Calculated properties

Mg3In (Fm-3m) by r2SCAN → density 3.51 g/cm³, energy above competing phases 50 meV/atom, cohesive energy 1.94 eV/atom, states at Fermi level 0.34 per eV per atom
Rb3Ta3V2O14 (P31m) by r²SCAN, an upper bound → depth of the polar well 47.1 meV per atom, barrier to reversing the polarisation 47.1 meV per atom
rhombohedral LiBiO3 (R-3) by r2SCAN → static permittivity 13.3
rhombohedral Pt3B2 (R-3c) by PBE → theoretical band gap 0.00 eV
rhombohedral ScZrN2 (R-3m) by PBEsol, Reuss's bound at 300 K → Reuss bulk modulus at 300 K by PBEsol 230.8 GPa
rhombohedral LiTaF6 (R-3) by r2SCAN → electronic permittivity 2.13, lowest optical vibration at Γ 80 cm⁻¹, highest vibration at Γ, with the longitudinal shift 703 cm⁻¹
monoclinic LaNbO4 by r2SCAN → electronic permittivity 4.41, lowest optical vibration at Γ 92 cm⁻¹, highest vibration at Γ, with the longitudinal shift 827 cm⁻¹, mean frequency of the polar vibrations 119 cm⁻¹
monoclinic K2PdP2 (P21/m), spin polarization neglected by r²SCAN+rVV10 → volume 25.2 Å³/atom; vs experiment: K2PdP2 (Cmcm): volume = 26.05 Å³/atom (diffraction)
VW (P4/nmm) by r2SCAN → net moment 0.00 μB/atom
tetragonal MgBeSe2 (I-42d) by r²SCAN+rVV10 → volume 21.1 Å³/atom
hexagonal Ba4Pd3Si5 (P-6m2) by r2SCAN → root-mean-square Fermi velocity 2.19 10⁵ m/s
trigonal Ta2BS2 (P-3m1) by r2SCAN → volume 17.1 Å³/atom
monoclinic KCN4 (C2/m) by the Bethe-Salpeter equation (on r²SCAN's bands) → binding energy of the lowest singlet exciton by the Bethe-Salpeter equation 2.179 eV, height of the first bright exciton above the lowest singlet 284 meV, total oscillator strength of the first bright exciton 0.14 per nm³, best-polarised oscillator strength of the first bright exciton 0.4 per nm³, height of the lowest singlet exciton above the lowest triplet 1205.1 meV
InZrTe2 (R-3m) by r2SCAN → energy of formation -0.69 eV/atom
hexagonal RbYO2 (P63/mmc) by r²SCAN+rVV10 → binding energy of the indirect exciton with the ions' screening 0.2127 eV, binding energy of the lowest exciton with the ions' screening 0.2127 eV, radius of the lowest exciton with the ions' screening 4.4 Å, share by which the ions weaken the lowest exciton's binding 59 %, phonon energy under which nine tenths of the ions' screening lies 65 meV
orthorhombic Ga2O3 (Pmn21) by r2SCAN → density 5.65 g/cm³, cohesive energy 4.86 eV/atom; vs experiment: Ga2O3 (C2/m): cohesive energy = 4.94 eV per atom (heats of formation); Ga2O3 (α (corundum type), R-3c): density = 6.4762 g/cm³ (297 K, X-ray density)
triclinic Pb2AuI7 (P-1) by r²SCAN+rVV10 → energy of formation -0.46 eV/atom
Li3CrO3F (Pmmm) by r²SCAN+U → energy of formation -2.43 eV/atom
tetragonal Cu3GaTe2I2 (P-4m2) by r²SCAN+rVV10 → density-of-states mass of the electrons 0.16 mₑ, electron mass in the lightest direction 0.16 mₑ, electron mass in the heaviest direction 0.20 mₑ, electrons' distance to the next band at their edge 1.04 eV, density-of-states mass of the holes 1.31 mₑ, hole mass in the lightest direction 0.57 mₑ
Sr3ZnTa2O9 (P4/mmm) by r2SCAN → volume 13.3 Å³/atom
rhombohedral Pt2SbTe (R3m) by r²SCAN+rVV10 → volume 22.4 Å³/atom
tetragonal Li2BaGeSe4 (I-42m) by r2SCAN → electronic permittivity 5.18, lowest optical vibration at Γ 65 cm⁻¹, highest vibration at Γ, with the longitudinal shift 348 cm⁻¹, mean frequency of the polar vibrations 128 cm⁻¹
cubic LiMgHg2 (Fm-3m) by r2SCAN → resistivity at 300 K of a square wire 8 nm wide in r2SCAN 17.3 μΩ cm
KIn(OH)4 (I-4) by r2SCAN → volume 14.8 Å³/atom